Calculations on BaLaFeRuO6 (I-4) with GGA-PBEsol yield a density of states within about 0.4 eV of the Fermi energy of 0.649 states/eV per atom, a spin polarisation near the Fermi level of 11.04 % and a maximum local spin moment of 3.460 μ_B.
With GGA-PBEsol, we obtain for TiV3In2B2 (P3m1) a cell volume per atom of 14.2 Å3/atom.
Calculations on Mg4IrPtIn2 (P-6m2) with r²SCAN yield a unit-cell edge length a of 4.621 Å, a c-axis lattice parameter of 8.399 Å, a density of 7.634 g/cm³ and a mean distance to the closest neighbouring atom of 2.708 Å.
Calculations on Zr2Ti2Ru3N7 (R3m) with PET-MAD-S 1.6 (machine-learned potential) yield a cell volume per atom of 10.3 Å3/atom.
With PET-OMAD-S (machine-learned potential), we obtain for Ga5N2As2Sb (R3m) a polycrystalline shear modulus in the Voigt-Reuss-Hill approximation of 29.41 GPa, a VRH Young's modulus of 78.30 GPa, a C11 of 109.3 GPa, a C12 of 61.52 GPa, a C13 of 49.26 GPa and a C33 of 162.2 GPa.
With PET-OMat-S (machine-learned potential), we obtain for CoPdNi4 (C2/m) a B0 of 189 GPa.
With GW (G0W0@r2SCAN), we obtain for BaAl2TiO6 (P4/mmm) a theoretical band gap of 1.17 eV.
Calculations on rutile MoO2 (P42/mnm) (-0.75% biaxial strain in the (110) plane) with HSE yield a density of states within about 0.2 eV of the Fermi energy of 0.082 states/eV per atom, a spin polarisation near the Fermi level of 100 % and a maximum local spin moment of 1.387 μ_B.
With PET-MAD-S 1.6 (machine-learned potential), we obtain for Ag2CdSiSTe3 (Cm) (Cm ordered phase, 50% dissimilar pairs) a B0 of 43 GPa.
Calculations on Mg2Pb2Zn3S7 (Cm) with HSE yield a theoretical Eg^dir of 2.488 eV.
With EV93, we obtain for AsH4Br (P4/nmm) (on the lattice of PH4Br) an effective mass of electrons of 0.57 m_e.
Calculations on Hg5SSeTe3 (R3m) ((0001) biaxial strain, ε = +0.8%) with SOGGA yield a cell volume per atom of 31.4 Å3/atom.
With HSE, we obtain for SrCaO2 (P-3m1) a cell volume per atom of 15.3 Å3/atom.
With rev-vdW-DF2, we obtain for In2Si4O11 (P-1) a cell volume per atom of 15.0 Å3/atom.
Calculations on Cr4Zn2CS (P-3m1) with HSE (remark: not the ground state; doubtful: the cell isn't fully relaxed) yield a cell volume per atom of 13.9 Å3/atom.
With MACE-MPA-0 (machine-learned potential), we obtain for Ga2In5As2Sb5 (R3m) (at a pressure of 1.5 GPa) a cell volume per atom of 31.5 Å3/atom.
Calculations on Hg2ZnSe3 (P-3m1) with HISS yield a theoretical band gap of 0.00 eV.
With PET-OMat-S (machine-learned potential), we obtain for CuSnBi (Fddd) a wavenumber of the lowest-lying optical phonon at the Brillouin zone centre (negative if imaginary) of 20.02 cm^-1.
Calculations on Ba4NiAgO8 (Cmmm) (+1% uniaxial deformation along [100]) with r²SCAN yield a cell volume per atom of 15.4 Å3/atom.
With GW (G0W0@r2SCAN), we obtain for SrLa2SnO6 (R3) ((0001) biaxial strain, ε = -1%) a theoretical band gap of 5.41 eV.
Calculations on SrNiO2 (P4/mmm) with GGA-PBEsol yield an isotropic aggregate VP of 6.206 km/s, a polycrystalline transverse sound velocity of 3.513 km/s and a Debye temperature (elastic) of 500.0 K.
Calculations on Nb3Fe8Zn (P3m1) with PET-OMat-S (machine-learned potential) (remark: not the ground state) yield a B0 of 140 GPa.
With MACE-MPA-0 (machine-learned potential), we obtain for SrPr2Sc2O7 (I4/mmm) a cell volume per atom of 14.3 Å3/atom.
With r²SCAN, we obtain for C15 TaCo2 (Fd-3m) a cell volume per atom of 12.8 Å3/atom. When TaCo2 (Fd-3m) is measured, the volume is 12.59 Å³/atom (diffraction).
Calculations on monochlorogermane (Cmc21) (at a pressure of 1 GPa) with HSE06+D3 yield a unit-cell edge length a of 6.916 Å, a lattice constant b of 5.386 Å, a c-axis lattice parameter of 8.125 Å, a density of 2.438 g/cm³, a mean distance to the closest neighbouring atom of 1.650 Å and a shortest Ge–neighbor distance in the first coordination shell of 1.512 Å.
With GGA-PBEsol, we obtain for LiSbSe2 (R-3m) a C13 of 25.16 GPa, a C33 of 61.56 GPa, a C44 of 24.53 GPa, an isotropic Poisson ratio (VRH) of 0.246, an isotropic aggregate VP of 3.851 km/s and a polycrystalline transverse sound velocity of 2.235 km/s.
With PET-OMAD-S (machine-learned potential), we obtain for Mg3SeTe2 (P-3m1) a heat of formation of -0.95 eV per atom.
With GW (G0W0@r2SCAN), we obtain for Ge4SeTe3 (Pmc21) (+1.5% biaxial strain in the (001) plane) a theoretical band gap of 0.67 eV.
Calculations on NS2 (P-1) (at a pressure of 4.5 GPa) with vdW-DF-cx yield a theoretical Eg^dir of 1.010 eV.
Calculations on Rh3Sn4 (R-3m) with HSE yield a theoretical band gap of 0.00 eV.
Calculations on Ta2GaSi (P63/mmc) with r²SCAN yield a density of 10.96 g/cm³, a mean distance to the closest neighbouring atom of 2.547 Å, a unit-cell edge length a of 3.544 Å, a c-axis lattice parameter of 12.80 Å and an average distance from the Si site to its 6 nearest neighbors of 2.492 Å.
Calculations on PtPdGe2 (Pmn21) with rev-vdW-DF2 yield a density of states within about 0.2 eV of the Fermi energy of 0.272 states/eV per atom.